Computed values

DFT (PBE) run on NbSSe (P63mc) finished: computed band gap = 0.0 eV
RPBE+D3 run on Ga3PAs2 (Imm2), (010) surface, 5.9 Å film finished: computed smallest valence-to-conduction band gap at the same k-point = 1.011 eV
HSE06@PBE run on hafnia (HfO2) (Pca21), (100) face, film thickness 7.8 Å finished: computed band gap = 5.9 eV; vs measured: bulk HfO2 (P21/c): band gap = 5.9 eV
r2SCAN meta-GGA run on Ni3C (R-3c), (10-10) surface, 3.9 Å film finished: D(E) averaged from about 0.2 eV below to about 0.2 eV above E_F = 1.007 states/eV per atom
PBE0@PBE run on ordered Ga0.75Al0.25N (Pm) finished: computed maximum gap around the Fermi energy = 4.383 eV, computed highest occupied to lowest unoccupied eigenvalue gap = 4.383 eV; vs measured: Ga0.75Al0.25N (alloy, amorphous): optical gap = 4.1 eV (film, from transmission cutoff near 300 nm, UV-visible transmission)
PBE+D3(BJ) run on Sb2S3 (C2/m), sheet, 2 layers finished: E_vac − E_CBM = 4.8 eV
r2SCAN meta-GGA run on CrB-type VB (Cmcm), (001) surface, 8.9 Å film finished: workfunction = 3.9 eV
WC run on diamond-cubic germanium finished: D(E) averaged from about 0.4 eV below to about 0.4 eV above E_F = 0.042 states/eV per atom, modulus of rigidity (Hill average) = 46.62 GPa, polycrystalline Young's modulus (Hill) = 113.9 GPa, C11 = 114.1 GPa, C12 = 45.24 GPa, C44 = 57.13 GPa; vs measured: shear modulus = 54.5 GPa (isotropic aggregate from single-crystal elastic data), Young's modulus = 141 GPa (orientation average), C11 = 124 GPa (diamond, 298 K, ultrasound), C12 = 48.8 GPa (single crystal, 298 K), C44 = 68 GPa (single crystal, 298 K, adiabatic)